First-principles data

[DFT-PBE] wurtzite GaP [P63mc], (10-10) surface, 13.3 Å film: calculated smallest valence-to-conduction band gap at the same k-point = 1.522 eV; vs experimental value: GaP (P63mc): band gap = 2.19 eV (nanostructure, film, 10 K, photoluminescence excitation)
[SevenNet-0+D3(BJ) (machine-learned potential)] gadolinium(III) oxide (Gd2O3) [No. 206], N atom occupying an O lattice site, on 1 of 24 sublattice sites: ΔE_sub = 4.81 eV
[PBE+D3(BJ)] Hf2TiSe6 [P-3m1]: length of lattice vector a = 3.648 Å, c lattice constant = 17.97 Å
[DFT (LDA)] zirconium diphosphide (ZrP2) [No. 62]: DOS near EF (about ±0.4 eV) = 0.185 states/eV per atom
[DFT-PBEsol] tetragonal rutile vanadium dioxide, (001)-oriented surface, t_film = 4.2 Å: electron work function = 4.78 eV; vs experimental value: VO2 (P21/c): work function = 4.81 eV
[DFT-PBE] ordered PtGe0.5Si0.5 [No. 26], (010)-oriented surface, t_film = 6.1 Å: average nearest-neighbor distance ⟨dNN⟩ = 2.386 Å, film thickness measured between the outermost atomic centers = 4.512 Å, minimum distance between any two atoms = 2.328 Å
[DFT-PBEsol] LiNaO4Ti2 [No. 12], (010)-oriented surface, t_film = 5.8 Å: electron work function = 2.51 eV
[r2SCAN+D3(BJ)] WMoN2 [P-3m1], (10-10) surface, 9.8 Å film: E_surf = 2.55 J/m2